DFT results

Within r2SCAN+rVV10, Cs2GeSe4 (space group C2/m) (remark: without LO-TO splitting) is found to have a top zone-centre optical mode of 330 cm⁻¹. Cs3PtH3 (space group P4/mmm) was studied in r2SCAN+rVV10, where its density equals 5.25 g cm⁻³, its energy above the convex hull of competing phases equals 24 meV/atom and its cohesive energy (E_coh) equals 2.56 eV/atom. Within PET-MAD, harmonic, on a structure that the potential relaxed and DFT didn't, CsRbW2O6F2 (space group P1) is found to have a minimum optical mode frequency at Γ from a machine-learning force field (MLFF, imaginary modes negative) of 49 cm⁻¹, a highest zone-centre mode wavenumber from an ML force field neglecting LO/TO splitting of 924 cm⁻¹, a MLIP-predicted frequency of the softest cell-doubling mode (negative for an unstable mode) of -27 cm⁻¹, a largest imaginary phonon frequency from a machine-learning potential (given as negative, 0 if none) of -27 cm⁻¹ and a highest phonon frequency from a machine-learned interatomic potential of 977 cm⁻¹. TiNbSbO6 (space group Cc) was studied in HSE, where its calculated direct band gap equals 3.49 eV. rubidium tin tribromide (RbSnBr3) (space group No. 74) was studied in HSE, where its calculated direct band gap equals 1.35 eV. Within r2SCAN, of the electrons alone, at long wavelengths, BiAsTe2Se (space group No. 160) is found to have a linear birefringence of 1.386 and a real part of the refractive index of 5.447. rubidium zinc chloride (RbZn2Cl5) (space group No. 157) was studied in r²SCAN, where its volume equals 27.5 Å³ per atom. Within r²SCAN, KCuTe (space group P63/mmc) is found to have a volume of 28.6 Å³ per atom. In the lab, it shows a volume of 28.57 Å³/atom (diffraction). Within PBEsol with the coupling to phonons, ReZn (space group P-6m2) is found to have a Sommerfeld constant γ of 4.10 mJ/(mol K²). Within GGA-PBE, Sr2ZnMoN4 (space group I-4) is found to have a magnetic moment of 0.00 μB/atom. Within r2SCAN, with polar phonons by Feynman's polaron, RhBO3 (space group R-3c) is found to have a Fröhlich polaron mass for electrons of 1.852 m_0. Within Boltzmann equation in PET-MAD, on a structure that the potential relaxed and DFT didn't, Na2CaGeO4 (space group No. 31) (temperature: 300) is found to have an isotropic average of the lattice thermal conductivity κ_l at room temperature from MLP-based BTE calculations of 3.05 W/(m K), a maximum directional lattice thermal conductivity κ_lat at room temperature (BTE with MLIP force constants) of 3.66 W/(m K), a min. principal κ_L (300 K, BTE, MLIP) of 2.46 W/(m K), a κ_L,max/κ_L,min at room temperature (MLIP, BTE) of 1.49, a mean lattice contribution to the thermal conductivity at room temperature with all elements monoisotopic (Boltzmann equation, machine-learnt potential) of 3.06 W/(m K) and a mean relative phonon linewidth at room temperature (BTE, machine-learning potential) of 3.7 %. Within r²SCAN, CsRhS2 (space group R-3m) is found to have a calculated direct band gap of 1.48 eV. magnesium zirconium hydride (MgZrH4) (space group No. 123) was studied in r²SCAN, where its formation energy from the elements equals -0.41 eV/atom. rubidium lithium oxide (RbLiO) (space group No. 62) was studied in r2SCAN+U, where its density equals 3.56 g cm⁻³ and its energy above the convex hull of competing phases equals 0 meV/atom. Within r2SCAN+D4, Hg4As2ICl (space group No. 51) is found to have a magnetic moment of 0.00 μB/atom. Within r²SCAN, CaMg5SbAs3 (space group No. 156) (remark: or more) is found to have a hole effective mass in the heaviest direction of 50 m_0. cesium thallium bismuth chloride (Cs2TlBiCl6) (space group No. 148) was studied in r2SCAN+rVV10, where its magnetic moment equals 0.00 μB/atom. intermetallic Sc2MoTc3 (space group No. 194) was studied in r²SCAN, where its magnetic moment equals 0.00 μB/atom. Hg2SeBr2 (space group I-4m2) was studied in r2SCAN+D4, averaged at 300 K, where its mean hole effective mass m_h* equals 0.93 m_0. Within r²SCAN, GaSb(PO4)2 (space group P1) is found to have a density of 3.59 g cm⁻³, an energy above the convex hull of competing phases of 27 meV/atom and a cohesive energy (E_coh) of 5.05 eV/atom. bismuth indium selenide (BiInSe3) (space group No. 11) was studied in HSE06 with spin-orbit coupling, where its conduction-band-edge spin splitting calculated with HSE06 equals 0.000 meV, its bandgap calculated using HSE06 with SOC equals 0.65 eV, its HSE06 spin splitting at the valence band maximum equals 0.000 meV, its Rashba spin-orbit coupling parameter at the bottom of the conduction band in HSE06 equals 0.00 eV Å, its HSE06 valence-band-edge Rashba constant equals 0.00 eV Å and its HSE06+SOC band gap indirectness (E_dir − E_g) equals 0.17 eV. As measured, BiInSe3 (alloy, R-3m) has a band gap of 0.85 eV (film, optical). sodium metaborate (NaBO2) (space group No. 167) was studied in PBEsol, of the electrons alone, at long wavelengths, where its real part of the refractive index equals 1.580 and its linear birefringence equals 0.124. As measured, it has a refractive index of 1.461 (at 589 nm, least principal value). Within GGA-PBEsol, zirconium sulfocarbide MAX phase is found to have an electron-phonon resistivity at room temperature along the direction of highest conductivity of 11.23 uOhm cm, a maximum-to-minimum directional resistivity ratio of 1.77, a phonon-limited electrical resistivity at 77 K from the Ziman formula of 1.02 uOhm cm, a temperature coefficient of the phonon-limited resistivity at room temperature of 0.44 % per K, a Drude transport lifetime τ_tr at room temperature of 33.4 fs and a DFT-PBEsol intraband plasma frequency of 3.34 eV.